Computed values

trigonal RbNaGeF6 (P312) | HSE06 | calculated minimum direct band gap 8.459 eV
tetragonal Bi4Ge3O12 (I4/mmm), +4.5% uniaxial strain along [110] | SCAN | calculated bandgap energy 1.33 eV; vs measured: unstrained Bi4Ge3O12 (eulytite, I-43d): band gap 4.1 eV (298 K, approximate value)
cubic TaCo2 (Fd-3m), -1.5% biaxial strain in the (001) plane | PBEsol | calculated bandgap energy 0.00 eV
orthorhombic Sc3AlIn2F14 (Imm2) | PBEsol | photon energy at which the absorption coefficient reaches 10 μm⁻¹ 4.294 eV | reflectivity at 589 nm 8.305 % | index of refraction at 589 nm 1.810 | imaginary part of the refractive index at 589 nm 0.000 | index of refraction at 193 nm 1.510 | imaginary part of the refractive index at 193 nm 0.304
tetragonal CoNi2Si6 (I4/mmm) | PBEsol | electronic DOS in a window of about ±0.2 eV centered on the Fermi energy 0.156 states/eV per atom
Mg2Cd3S3Se2 (Imm2), -1% uniaxial strain along [001] | MACE-MPA-0 (machine-learned potential) | E(ε) − E(0) 0.188 meV atom⁻¹ | uniaxial normal stress (compression negative) -0.222 GPa
tetragonal Cu5SnSi (P4/mmm) | TPSS | electronic DOS in a window of about ±0.2 eV centered on the Fermi energy 0.291 states/eV per atom
β-O, at 1 GPa | TPSSh | calculated bandgap energy 3.00 eV
V2AlC MAX phase, +1.5% biaxial strain in the (10-10) plane | r2SCAN | electronic DOS in a window of about ±0.2 eV centered on the Fermi energy 0.558 states/eV per atom | E(ε) − E(0) 6.419 meV atom⁻¹ | mean biaxial stress (tension positive) 5.618 GPa
orthorhombic Sn6TeSe (Pmm2) | r2SCAN | average volume per atom 28.7 Å3/atom
monoclinic C6H6BrN (P2_1/m) | PET-OMat-S+D3(BJ) (machine-learned potential) | formation energy -0.08 eV atom⁻¹
hexagonal Pd2Pb (P6_3/mmc) | MS-B86bl (remark: doubtful: the average over energy may be far from the value at the Fermi level itself, and can even change the other way) | electronic DOS in a window of about ±0.2 eV centered on the Fermi energy 0.489 states/eV per atom
tetragonal Cu3Fe7Ni2Pd2 (P4mm) | PBEsol | electronic DOS in a window of about ±0.4 eV centered on the Fermi energy 0.799 states/eV per atom | spin polarization P close to the Fermi level -50.51 % | highest spin magnetic moment among all atomic sites 2.752 Bohr magnetons
monoclinic BaZrO3 (P2_1/m) | PBEsol | average volume per atom 21.5 Å3/atom; vs measured: BaZrO3 (Pm-3m): volume 14.73 Å³/atom (diffraction)
Ruddlesden-Popper Ba2SnO4 (I4/mmm) | r2SCAN | Voigt–Reuss–Hill shear modulus 55.93 GPa | Hill Young's modulus EH 143.5 GPa | elastic stiffness constant C11 197.5 GPa | elastic stiffness constant C12 56.51 GPa | elastic stiffness constant C13 71.17 GPa
rhombohedral BiAlO3, +1.2% uniaxial strain along [11-20] | PBEsol (remark: doubtful) | directionally averaged hole effective mass (harmonic mean) 1.497 m_0
tetragonal ZrNbAg12Sb2 (I4/mmm) | r2SCAN | bulk modulus B 96 GPa
orthorhombic Zn2OCl2 (Fddd), +1% uniaxial strain along [001] | PBEsol | average volume per atom 16.6 Å3/atom
CrGeAl2 (I4/mmm), at 15 GPa | PBEsol | electronic DOS in a window of about ±0.4 eV centered on the Fermi energy 0.585 states/eV per atom | highest spin magnetic moment among all atomic sites 1.579 Bohr magnetons | magnetocrystalline anisotropy energy (MAE, easy axis positive) 0.011 meV atom⁻¹ | magneto-crystalline anisotropy energy (MAE) per volume (positive values favour an easy axis) 0.141 MJ/m³ | M_orb for the most magnetic atomic species -0.017 Bohr magnetons
triclinic Al5Ga3P4As4 (P1), -3% uniaxial strain along [100] | PBEsol | average volume per atom 17.2 Å3/atom
C34H24O2 (C2/c) | rVV10 | average volume per atom 9.4 Å3/atom
orthorhombic GeSi6C7 (Imm2) | PET-OMat-S (machine-learned potential) | lowest q = 0 optical phonon frequency ν_opt (minus sign if imaginary) 154.6 cm-1
orthorhombic Ag2MgI4 (Cmmm) | PET-OMAD-S+D3(BJ) (machine-learned potential) (remark: without LO-TO splitting) | highest Γ-point phonon frequency 227 cm-1
trigonal Hf2VSSe5 (P3m1) | HSE06+D3(BJ) | net spin moment 0.11 μB/atom
CaSb2RuO6 (R3), -3% uniaxial strain along [0001] | HSE06 | average volume per atom 15.2 Å3/atom
rhombohedral HgCd3S3Te (R3m) | PET-MAD-S 1.6 (machine-learned potential) | lowest q = 0 optical phonon frequency ν_opt (minus sign if imaginary) 22.82 cm-1
tetragonal Li5HCl4 (I4/mmm) | PBEsol (remark: without LO-TO splitting) | highest Γ-point phonon frequency 918 cm-1
monoclinic Zr4Ni4Si3Ge (Pm) | PET-OMat-S (machine-learned potential) | lowest q = 0 optical phonon frequency ν_opt (minus sign if imaginary) 77.00 cm-1
monoclinic Sc8Cd3Ag (C2/m), +2.25% shear strain between [010] and [100] | r2SCAN | electronic DOS in a window of about ±0.4 eV centered on the Fermi energy 1.294 states/eV per atom | E(ε) − E(0) 1.322 meV atom⁻¹ | shear stress σs 0.835 GPa
rhombohedral HfZr2Co9 (R-3m) | MACE-MPA-0 (machine-learned potential) | lowest q = 0 optical phonon frequency ν_opt (minus sign if imaginary) 70.22 cm-1
trigonal SrAg2SeTe (P3m1) | HSE06 | calculated bandgap energy 1.21 eV
tetragonal BaSr2Ca3 (P4/mmm) | HSE06 | calculated bandgap energy 0.00 eV